Measurements on AuRbSe2O8 (C2/m) find a volume of 15.55 Å³/atom (diffraction). Within hybrid DFT (HSE06), AuRbSe$_{2}$O$_{8}$ in P-1, no. 2 is found to have a V/N of 17 Å3/atom.
MgCdSi2P4 in I-4 (-2.4% biaxial strain in the (001) plane) was studied in hybrid DFT (HSE06), where its lattice parameter a equals 5.562 Å, its unit-cell parameter c equals 10.66 Å, its D$_{calc}$ equals 3.189 g/cm^3, its average distance from each atom to its closest neighbor equals 2.313 Å, its distance from phosphorus to the closest atom in its first coordination shell equals 2.243 Å and its longest center-to-vertex distance in the P coordination polyhedron equals 2.543 Å.
Al$_{3}$PtMg$_{3}$Si$_{2}$ in P-62m, no. 189 was studied in PET-OMat-S (machine-learned potential), where its V/N equals 17 Å3/atom.
AgCu in I41/amd was studied in DFT (PBEsol), where its elastic modulus C$_{13}$ equals 121.6 GPa, its elastic modulus C$_{33}$ equals 176.0 GPa, its elastic modulus C$_{44}$ equals 53.83 GPa, its ħω_p (directional average) equals 9.043 eV, its unscreened plasma energy in the basal plane equals 9.033 eV and its Drude plasma energy ħω_p along the c axis equals 9.062 eV.
Within SevenNet-0 (machine-learned potential), Ba2Rh2Ga in R-3m is found to have a lowest optical phonon frequency at Γ (imaginary shown as negative) of 33.72 cm-1.
Au$_{4}$V in I4/mmm, no. 139 (-3% equibiaxial strain in (001)) was studied in MACE-MPA-0 (machine-learned potential) (remark: without LO-TO splitting), where its maximum zone-center phonon frequency (no LO-TO splitting) equals 221 cm-1.
TaNbF8 in Cmmm was studied in rSCAN (remark: doubtful: it includes the strain energy of another functional's geometry), where its formation energy per atom equals -3.2 eV per atom.
NbPd2Al3 in P4/mmm was studied in PET-OMAD-S (machine-learned potential), where its bulk elastic modulus equals 151 GPa.
LuTaN2O in Ima2 (on the lattice of LaTaN2O) was studied in hybrid DFT (HSE06), where its theoretical direct gap E$_{g}$,dir equals 2.757 eV.
Within DFT (r2SCAN), SnSr$_{4}$Te$_{5}$ in I4/mmm, no. 139 (-1.5% [001] uniaxial strain) is found to have a lowest optical phonon frequency at Γ (imaginary shown as negative) of -72.15 cm-1.
Al$_{3}$Au$_{2}$Sr in P6/mmm, no. 191 was studied in BEEF-vdW, where its theoretical bandgap energy equals 0.0 eV.
Within HSE12, Hf1 Ir2 Ti1 Y1 in I4̄m2 (lattice parameters set to YTiNbIr₂ values) is found to have a theoretical bandgap energy of 0.0 eV.